Calculated properties

Q: What does LDA give for zinc-blende ZnS (F-43m) (+1% biaxial strain in the (111) plane)?
A: The calculated bandgap is 1.94 eV.
In experiments on unstrained ZnS (zincblende, F-43m), the band gap is 3.7 eV (300 K).

Task: estimate the LDA result for ringwoodite (magnesium orthosilicate).
Answer: calculated bandgap 4.95 eV
Experimentally, Mg2SiO4 (forsterite, Pnma) has an optical gap of 7.5 eV (single crystal, onset of absorption, possibly excitonic, band gap may be higher, optical transmission).

Q: What does revPBE+D3(BJ) give for GeSn5N8 (Pm) (+3% biaxial strain in the (001) plane)?
A: The calculated bandgap is 0.00 eV.

Task: estimate the HSE06@PBE result for KCs3BrICl2 (P4/mmm).
Answer: calculated bandgap 5.12 eV

Q: What does HSE06 give for Ag3PS4 (Pmn21)?
A: The calculated bandgap is 2.27 eV.
Measurements on it find an optical gap of 2.43 eV (at room temperature, by diffuse reflectance).

Q: What does SCAN give for hexagonal MoSSe (P63mc, #186)?
A: The calculated bandgap is 0.79 eV.
When MoSSe (P3m1) is measured, the optical gap is 1.78 eV (film, 1 layer, 0 K, photoluminescence of the neutral exciton).

Task: estimate the GW (G0W0@PBE) result for orthorhombic Al5As4InP2 (Pmm2, #25) ((010) plane strained biaxially by +2.4%).
Answer: calculated bandgap 1.70 eV

Q: What does TPSS give for LiPtInGa (F-43m)?
A: The calculated bandgap is 0.00 eV.

Task: estimate the WC result for monoclinic HfLa2O6Sr (P21/c, #14) (+1.2% [001]/[010] shear strain).
Answer: calculated bandgap 4.42 eV

Q: What does LDA give for orthorhombic sulfur monochloride (Aea2, #41)?
A: The calculated bandgap is 2.40 eV.

Q: What does HSE06 give for a sheet of SnGeSe2?
A: The calculated bandgap is 1.27 eV.

Task: estimate the PBEsol result for tetragonal Ni3Pt2RuSi6 (P4mm, #99).
Answer: calculated bandgap 0.00 eV

Task: estimate the HSE06 result for trigonal S2SeZn3 (P3m1, #156).
Answer: calculated bandgap 2.73 eV

Q: What does PBE give for orthorhombic Pb2Se3Sn (Pmmm, #47) (at a pressure of 4.5 GPa)?
A: The calculated bandgap is 0.00 eV.
When Pb2Se3Sn (alloy, Fm-3m) is measured, the band gap is 0.1 eV (film, doped, 2 K, infrared Landau-level magneto-spectroscopy).

Q: What does PBE+D3(BJ) give for trigonal ordered In0.25Ga0.75Te (P3m1, #156)?
A: The calculated bandgap is 0.22 eV.

Q: What does HSE06@PBE give for monoclinic zirconium trisulfide (P21/m, #11)?
A: The calculated bandgap is 2.15 eV.
Experimentally, ZrS3 (P21/m) has an optical gap of 2.17 eV (monoclinic, single crystal, optical transmission).

Task: estimate the HSEsol result for tetragonal LaSbSeZn (P4/nmm, #129).
Answer: calculated bandgap 0.00 eV

Task: estimate the r2SCAN result for 1T-HfS2 (P-3m1) (-3% biaxial strain in the (0001) plane).
Answer: calculated bandgap 0.66 eV
In the lab, unstrained HfS2 (P-3m1) shows a band gap of 1.9 eV.

Task: estimate the r2SCANh result for mohite (dicopper tin trisulfide) ((001) plane strained biaxially by -2%).
Answer: calculated bandgap 0.49 eV

Q: What does HSE06@PBE give for WMoSe4 (P-6m2) (on the lattice of WMoS4)?
A: The calculated bandgap is 0.80 eV.
Experimentally, Mo0.5W0.5Se2 (monolayer, P63/mmc) has an optical gap of 1.63 eV (monolayer, 12 K, photoluminescence).

Task: estimate the HSE06 result for cubic cuprous oxide (Pn-3m, #224) (+2.25% [001]/[110] shear strain).
Answer: calculated bandgap 1.93 eV
Experimentally, unstrained Cu2O (Pn-3m) has a band gap of 2.2 eV (0 K).

Q: What does PW91 give for vacancy-ordered double perovskite cesium hexachloroplumbate(IV) (Fm-3m, #225) (at a pressure of 3 GPa)?
A: The calculated bandgap is 1.05 eV.

Q: What does GFN1-xTB (tight binding) give for cubic zirconium disulfide (Fm-3m, #225)?
A: The calculated bandgap is 0.00 eV.
When ZrS2 (C6, P-3m1) is measured, the band gap is 1.68 eV (indirect).

Q: What does AM05 give for monoclinic Al4As6Ga3P (Cm, #8) ((100) plane strained biaxially by +1%)?
A: The calculated bandgap is 1.09 eV.

Q: What does HSE03 give for orthorhombic F6NbScZr2 (Amm2, #38) (at a pressure of 1.5 GPa)?
A: The calculated bandgap is 0.00 eV.

Task: estimate the PBE result for orthorhombic HfNiSi2 (Pmm2, #25).
Answer: calculated bandgap 0.00 eV

Q: What does PBE0@PBE give for rhombohedral ordered Cd0.5Zn0.5Se (R3m, #160)?
A: The calculated bandgap is 2.32 eV.
Experimentally, Cd0.5Zn0.5Se (alloy, F-43m) has a band gap of 2.1 eV (experimental value quoted from Adachi's 2009 compilation).

Q: What does HSE06 give for Zn4S2SeTe (P3m1)?
A: The calculated bandgap is 1.30 eV.

Task: estimate the HSE06@PBE result for hexagonal MgO5Sn4 (P63mc, #186).
Answer: calculated bandgap 1.11 eV

Q: What does GW (G0W0@PBE) give for wurtzite gallium nitride (P63mc, #186)?
A: The calculated bandgap is 3.12 eV.
Experiment gives GaN (P63mc) a band gap of 3.4 eV (wurtzite, at Γ).

Q: What does PBEsol give for Co2TiAl4 (Cm) (-1.5% uniaxial strain along [001])?
A: The calculated bandgap is 0.00 eV.

Q: What does HSE06@PBE give for trigonal C6Si5Sn (P3m1, #156) (at a pressure of 15 GPa)?
A: The calculated bandgap is 1.56 eV.